Crystal	Space group	System	Theory	Remark	Result	experiment
CrBr3	-	ultrathin sheet, in-plane strain: +1.5%, biaxial	hybrid DFT (HSE06)	-	maximum atom-resolved spin moment 3.001 μB	-
ordered Cs0.5Rb0.5Br	P4/mmm, #123	-	AM05	-	formation energy per atom -1.76 eV atom⁻¹	-
ZrCoGe2Si2	R3m	on the lattice of TiCoGe2Si2	DFT (r2SCAN)	-	electronic density of states near the Fermi level (within about 0.2 eV) 0.246 states/eV per atom	-
AlGaNAs	Pm, #6	-	DFT (PBE)	-	density 4.498 g/cm³; mean nearest-neighbour distance 2.083 Å; lattice parameter a 6.598 Å; b-axis lattice constant 3.587 Å; length of lattice vector c 11.79 Å; conventional unit cell angle β 100.9 deg	-
Hg4TeSeS2	Fmm2	-	DFT (PBEsol)	-	formation energy per atom 0.11 eV atom⁻¹	-
diamond cubic Si	Fd-3m, #227	-	DFT (LDA)	-	arithmetic mean of the Voigt and Reuss shear moduli 62.92 GPa; Young's modulus (Voigt–Reuss–Hill average) 154.9 GPa; C11 159.8 GPa; C12 63.94 GPa; C44 75.49 GPa	shear modulus = 66.6 GPa (isotropic aggregate from single-crystal elastic constants), Young's modulus = 169 GPa (along cantilever length), C11 = 165.6 GPa (cubic, single crystal), C12 = 63.9 GPa (cubic, single crystal, 298 K), C44 = 79.5 GPa (diamond cubic, single crystal, 300 K, picosecond acoustics phonon imaging)
Nb6Zn7	R-3m, #166	(0001) biaxial strain, ε = -1.5%	SevenNet-0 (machine-learned potential)	-	strain energy 3.513 meV/atom; half-trace of the in-plane stress tensor (compression negative) -2.440 GPa	-
GaAlNP	P3m1	-3% biaxial strain in the (10-10) plane, other dimensions held	DFT (PBEsol)	-	lowest zone-center optical phonon frequency (negative if imaginary) 99.92 cm-1	-
LaAgZn	P-6m2, #187	uniaxially strained by +2% along [11-20]	RPBE	-	electronic density of states near the Fermi level (within about 0.2 eV) 0.783 states/eV per atom; strain energy 1.588 meV/atom; uniaxial tensile stress (negative in compression) 1.176 GPa	-
Sc2Ge2Te5	P-3m1, #164	+1% axial strain along [11-20] at fixed cross-section	rev-vdW-DF2	-	mean nearest-neighbour distance 2.919 Å; shortest Te–neighbor distance in the first coordination shell 2.844 Å; distance from tellurium to the furthest atom in its first coordination sphere 3.078 Å	-
Pt3S2Se4	C2/m, #12	uniaxially strained by -1.6% along [010]	DFT (LDA)	-	computed energy band gap 0.00 eV	-
In3Ga2As2Sb3	R3m, #160	-	MS2	-	computed energy band gap 0.00 eV	-
ordered Ge0.125Si0.875C	P3m1, #156	-	DFT (PBE)	-	effective mass of electrons 0.35 m₀	-
ordered Sc0.5Ga0.5N	P3m1, #156	-	PW91	-	mh* (harmonic average over directions) 0.660 m₀	-
ScHgInC2	P-4m2	-	PET-OMAD-S (machine-learned potential)	without LO-TO splitting	highest-frequency Γ mode without LO–TO splitting 430 cm-1	-
MgSiO3	R3c, #161	uniaxially strained by -1.6% along [1-100]	DFT (PBEsol)	-	lattice parameter a 4.794 Å; length of lattice vector c 12.47 Å; density 3.991 g/cm³; mean nearest-neighbour distance 1.803 Å; shortest Si–neighbor distance in the first coordination shell 1.753 Å; distance from silicon to the furthest atom in its first coordination sphere 1.870 Å	unstrained MgSiO3 (phase not stated): density = 3.19 g/cm³ (monoclinic)
CdGa2SnO6	P-6m2, #187	at p = 9 GPa	hybrid DFT (HSE06)	-	computed energy band gap 0.00 eV	-
WPtS4	-	ultrathin sheet	DFT (r2SCAN)	doubtful: it includes the strain energy of another functional's geometry	formation energy per atom -0.39 eV atom⁻¹	-
SrGeMoO6	P312, #149	(11-20) biaxial strain, ε = -0.75%	DFT (PBE)	-	strain energy 0.706 meV/atom; half-trace of the in-plane stress tensor (compression negative) -0.975 GPa	-
ZrSi2O6	C2, #5	-	DFT (PBEsol)	-	lattice parameter a 9.906 Å; b-axis lattice constant 4.895 Å; length of lattice vector c 5.791 Å; density 2.881 g/cm³; mean nearest-neighbour distance 1.668 Å; conventional unit cell angle β 92.36 deg	-
ordered Mg0.75Zn0.25O	P3m1, #156	-	GW (G₀W₀@PBEsol)	-	computed lowest direct band-gap energy E_dir 4.148 eV	-
PbSnO2Se	P4/mmm, #123	-	PW91	doubtful	electronic density of states near the Fermi level (within about 0.2 eV) 0.119 states/eV per atom	-
CoPtPdNi	Cmmm	+1% uniaxial strain along [001]	EAM (force field)	-	volume 12.9 Å³ per atom	-
MoTi3Si2Ge2	Pmm2, #25	-	PET-OMAD-S (machine-learned potential)	-	bulk modulus K 144 GPa	-
4H-Ge	P63/mmc, #194	under biaxial strain of +4.5% in the (0001) plane, other dimensions fixed	GFN1-xTB (tight binding)	-	strain energy 43.17 meV/atom; half-trace of the in-plane stress tensor (compression negative) 5.370 GPa	-
ordered AlSe0.5S0.5	P-6m2, #187	-	PBE+D3(BJ)	-	mh* (harmonic average over directions) 0.508 m₀	-
MnCdCl4	-	sheet, on the lattice of MgCdCl4	vdW-DF	-	electron affinity (EA) 4.48 eV	-
antifluorite Na2S	Fm-3m	+1.6% biaxial strain in the (001) plane	RPBE	-	strain energy 2.194 meV/atom; half-trace of the in-plane stress tensor (compression negative) 0.866 GPa	-
Al3PAs2	P63mc	-	GFN1-xTB (tight binding)	-	C44 24.82 GPa; Hill-averaged Poisson ratio 0.302; estimated Vickers hardness (empirical correlation) 4.682 GPa; longitudinal sound speed in the polycrystalline material 5.701 km/s; transverse elastic wave velocity in the polycrystal 3.034 km/s; θD^el 362.9 K	-
CdO	F-43m, #216	-	DFT (LDA)	-	volume 15.8 Å³ per atom	CdO (Fm-3m): volume = 12.95 Å³/atom (diffraction)
NiGe	P63/mmc, #194	-	DFT (PBE)	doubtful: it includes the strain energy of another functional's geometry	ΔE relative to Pnma 31.89 meV/atom	-
Ti3Co3Ge2Si	P-62m, #189	(0001) biaxial strain, ε = +0.5%	DFT (LDA)	-	net magnetic moment μ 0.08 μB per atom	-